First-principles data

| crystal | symmetry | system | experiment | functional | calculated energy band gap [eV] |
|---|---|---|---|---|---|
| Zn₈S₇Se | P3m1 | - | - | DFT-LDA | 1.62 |
| YScNb₂O₈ | P1 | uniaxial strain ∥ [010]: -1% | - | RPBE | 2.85 |
| gallium(III) antimonide | I4̄m2 | 1.5 GPa | GaSb (zinc blende, F-43m) at ambient pressure: band gap = 0.73 eV (300 K, direct) | DFT (PBEsol) | 0.00 |
| Ge₃SSeTe | Cm | uniaxial strain ∥ [001]: +0.8% | - | HSE06@PBE | 0.22 |
| In₇P₄As₂Sb | Cm | - | - | PBE0 | 1.28 |
| SnSSe | P2/m | - | SnSSe (alloy, P-3m1): band gap = 1.59 eV (nanostructure, diffuse reflectance) | DFT-LDA | 0.59 |
| cubic trisilicon tetranitride | - | - | band gap = 5.05 eV | HSE06@PBE | 4.73 |
| CaCdF₄ | P4/mmm | - | - | WC | 3.94 |
| MoReTe₄ | P3̄m1 | - | - | rev-vdW-DF2 | 0.00 |
| CaMgF₄ | P4/mmm | - | - | HSE06 hybrid DFT | 8.49 |
| zinc silicon nitride | P3m1 | +3% (112̄0) biaxial strain | - | HSE06@PBE | 1.66 |
| ScTaO4 | I-4m2 | - | - | r2SCAN meta-GGA | 3.21 |
| cubic zinc telluride | - | - | band gap = 2.26 eV (cubic, 300 K) | HSE06 hybrid DFT | 1.98 |
| GeSi2N4 | P21/m | - | - | HSE06@PBE | 5.22 |
| In₃GaAl₂N₆ | P3m1 | uniaxial strain ∥ [112̄0]: +1.6% | - | DFT (PBE) | 0.32 |
| titania | Fm3̄m | in the unit cell of ZrO₂ | unstrained TiO2 (phase not stated): band gap = 3.05 eV (at T above 800 K) | r2SCAN meta-GGA | 1.28 |